Calculated properties

Task: estimate the AM05+U result for CaHgC2O6 (R-3).
Answer: hole effective mass m$_{h}$* harmonically averaged over directions 1.856 m_e

Task: estimate the PBE+U result for ZnMnO$_{2}$ (Pmc2$_{1}$).
Answer: largest local spin magnetic moment μ$_{spin}$ 4.484 μ_B

Q: What does r²SCAN+rVV10 give for ordered MoS$_{0.75}$Te$_{1.25}$ (Cm) (-2.4% uniaxial strain along [010])?
A: The length of lattice vector a is 28.38 Å, the cell parameter along the b axis is 3.317 Å, the lattice parameter c is 5.901 Å, the mass per unit volume is 6.796 g/cm^3, the nearest-neighbor distance averaged over all atoms is 2.530 Å and the distance from tellurium to the closest atom in its first coordination shell is 2.690 Å.

Task: estimate the r2SCAN result for beta-quartz GeO2 (P6222).
Answer: average volume per atom 16.3 Å³/atom
In experiments on GeO2 (P42/mnm), the volume is 9.26 Å³/atom (diffraction).

Q: What does PBE give for MgZnI4 (I41/amd)?
A: The ΔH$_{f}$ is -0.39 eV/atom.

Task: estimate the PBE+U result for W$_{3}$Gd$_{2}$Sr$_{6}$O$_{18}$ (R-3m).
Answer: length of lattice vector a 5.879 Å and lattice parameter c 42.98 Å

Q: What does PBEsol give for Nb$_{3}$CaBa$_{2}$O$_{9}$ (Cmmm) (+2% uniaxial strain along [100], other dimensions held)?
A: The calculated band-gap energy is 0.00 eV.

Q: What does PBE give for PbF$_{2}$ (Fm-3m) (+4.5% shear strain between [110] and [001]) (remark: doubtful)?
A: The static ε$_{r}$ is 36.0.
Experiment gives unstrained PbF2 (cubic, Fm-3m) a static permittivity of 29.3 (temperature doubtful, printed as about 20 K).

Q: What does PET-MAD-S 1.6 (machine-learned potential) give for AlNbTiC (P-6m2) (+3% uniaxial strain along [0001])?
A: The average volume per atom is 14.3 Å³/atom.

Q: What does PBEsol give for SnC (P6$_{3}$mc)?
A: The lowest q = 0 optical phonon frequency ν$_{opt}$ (minus sign if imaginary) is 75.57 1/cm.

Task: estimate the MACE-MPA-0 (machine-learned potential) result for PbTiSrBaO$_{6}$ (F-43m).
Answer: ΔH$_{f}$ -2.52 eV/atom

Task: estimate the PBEsol result for AlGa$_{5}$P$_{6}$ (P3m1) (+0.5% uniaxial strain along [1-100]) (remark: doubtful).
Answer: average electron effective mass 0.17 m_e

Task: estimate the LDA result for ordered In$_{0.75}$Ga$_{0.25}$As (P-43m) (remark: doubtful).
Answer: isotropic shear modulus μ (Hill approximation) 21.66 GPa, VRH Young's modulus 58.33 GPa, C11 85.40 GPa, C12 52.42 GPa, C44 25.99 GPa and Hill-averaged Poisson ratio 0.347

Task: estimate the HSE06 result for MoSSe (P-3m1).
Answer: calculated direct gap E$_{g}$,dir 2.140 eV

Q: What does PBEsol give for Pt2Mo-type VNi2 (Immm) (-1% biaxial strain in the (100) plane)?
A: The average volume per atom is 10.9 Å³/atom.
Experiment gives unstrained VNi2 (Immm) a volume of 11.57 Å³/atom (diffraction).

Q: What does PBEsol give for AgBa$_{2}$Sb (Fm-3m) (+3% biaxial strain in the (001) plane)?
A: The mass per unit volume is 5.810 g/cm^3, the nearest-neighbor distance averaged over all atoms is 3.606 Å, the distance from antimony to the closest atom in its first coordination shell is 3.606 Å, the maximum distance from Sb to its first-shell neighbors is 3.606 Å and the ε$_{zz}$ (z normal to the (001) plane) is -1.757 %.

Q: What does SevenNet-0 (machine-learned potential) give for scheelite-type TcRbO$_{4}$?
A: The ΔH$_{f}$ is -1.74 eV/atom.

Task: estimate the PBEsol result for AlMoTiC (P-3m1) (+3% biaxial strain in the (0001) plane).
Answer: length of lattice vector a 3.111 Å, lattice parameter c 13.18 Å, mass per unit volume 5.493 g/cm^3, nearest-neighbor distance averaged over all atoms 2.282 Å, distance from titanium to the closest atom in its first coordination shell 2.118 Å and maximum distance from Ti to its first-shell neighbors 2.118 Å

Task: estimate the optB88-vdW result for shandite Pb$_{2}$Ni$_{3}$S$_{2}$.
Answer: ΔH$_{f}$ -0.43 eV/atom

Q: What does SCAN give for Zr$_{2}$FePbO$_{6}$ (P4/mmm) (on the lattice of PbCaZr2O6) (remark: doubtful: the run may have ended in a false, metastable or unconverged electronic or spin state)?
A: The mean density of states in a window of roughly ±0.2 eV centred on E$_{F}$ is 0.527 states/eV per atom, the spin polarization P close to the Fermi level is -100 % and the largest local spin magnetic moment μ$_{spin}$ is 3.669 μ_B.

Q: What does PBE give for HfTi3O8 (Pm) (-2% biaxial strain in the (001) plane)?
A: The calculated direct gap E$_{g}$,dir is 3.307 eV.

Q: What does PBEsol give for CuAl2 (I4/mmm) (+2.4% biaxial strain in the (001) plane)?
A: The mean density of states in a window of roughly ±0.2 eV centred on E$_{F}$ is 0.376 states/eV per atom, the average Fermi velocity is 10.91 10⁵ m/s, the energy difference ΔE with respect to the unstrained lattice is 8.534 meV atom⁻¹ and the direction-averaged in-plane stress σ$_{ip}$ (positive for tension) is 3.810 GPa.

Task: estimate the PBE result for YKF$_{4}$ (R-3m).
Answer: bulk modulus B 49 GPa

Task: estimate the PET-OMat-S (machine-learned potential) result for Heusler SnCo$_{2}$Ti (Fm-3m).
Answer: lowest q = 0 optical phonon frequency ν$_{opt}$ (minus sign if imaginary) 192.8 1/cm

Task: estimate the GFN1-xTB (tight binding) result for 2H-WSe$_{2}$ (-4.5% biaxial strain in the (0001) plane).
Answer: energy difference ΔE with respect to the unstrained lattice 53.06 meV atom⁻¹ and direction-averaged in-plane stress σ$_{ip}$ (positive for tension) -10.96 GPa

Task: estimate the LAK result for Pb$_{3}$SnSe$_{2}$Te$_{2}$ (C2/m).
Answer: calculated band-gap energy 0.61 eV

Q: What does r²SCAN+D3(BJ)-ATM give for ordered In$_{0.5}$Ga$_{0.5}$S (P-6m2)?
A: The ΔH$_{f}$ is -0.77 eV/atom.

Task: estimate the PET-MAD-S 1.6 (machine-learned potential) result for Ca$_{2}$SrF$_{6}$ (P-3m1) (-1.2% biaxial strain in the (0001) plane).
Answer: energy difference ΔE with respect to the unstrained lattice 1.742 meV atom⁻¹ and direction-averaged in-plane stress σ$_{ip}$ (positive for tension) -1.608 GPa

Task: estimate the LAK result for Si$_{2}$C$_{3}$ (I-4m2) (+1.2% uniaxial strain along [001]).
Answer: hole effective mass m$_{h}$* harmonically averaged over directions 0.539 m_e, energy difference ΔE with respect to the unstrained lattice 1.902 meV atom⁻¹ and σ (uniaxial, tension positive) 5.611 GPa

Q: What does LDA give for MoHfLi$_{2}$O$_{4}$ (P-6m2) (remark: doubtful: it includes the strain energy of another functional's geometry)?
A: The ΔH$_{f}$ is -2.49 eV/atom.

Task: estimate the PBE result for YSc2AlN4 (R3m) (remark: doubtful: the gap is so narrow that the bands may be inverted).
Answer: hole effective mass m$_{h}$* harmonically averaged over directions 0.412 m_e

Q: What does PBE give for KI (P63/mmc) (at 3 GPa)?
A: The (V − V$_{0}$)/V$_{0}$ is -16.81 %.